DFT results

wurtzite LiBr; HSE; theoretical minimum direct energy gap 6.21 eV [lab value: LiBr (Fm-3m): optical gap 7.2 eV (lowest absorption peak)]